Simulation summary

Al₂MoNi in Cmmm was studied in r2SCAN, where its atomic volume equals 13.4 A^3/atom. Within PET-OMAD-S (machine-learned potential), SrScRu₂Ge₂ in P4mm is found to have a bulk modulus of 60 GPa. YNi₂Zn₃ in P6/mmm was studied in SOGGA, where its density of states within about 0.2 eV of the Fermi energy equals 0.636 states/eV per atom. HfSiO₄ in I4₁/amd (+1.5% axial strain in the [001] direction) was studied in PBEsol+SOC (remark: without LO-TO splitting), where its highest optical phonon frequency at Γ equals 993 cm-1. Measurements on unstrained HfSiO4 (I41/amd) find a highest zone-centre phonon of 1018 cm⁻¹ (Raman spectroscopy). Ba₃SrMg₂P₄ in Cm was studied in r2SCAN, where its static ε_r equals 15.5. Nb₅Mo₃ in P4/mmm ((100) biaxial strain, ε = +1%) was studied in SevenNet-l3i5 (machine-learned potential) (remark: without LO-TO splitting), where its highest optical phonon frequency at Γ equals 188 cm-1. Lu5InWO12 in P1 was studied in HSE06, where its calculated band gap equals 4.34 eV. Mg₂CdHgSe₄ in Pm (+1.5% biaxial (100) strain at constant perpendicular cell length) was studied in HSE06, where its calculated band gap equals 1.71 eV.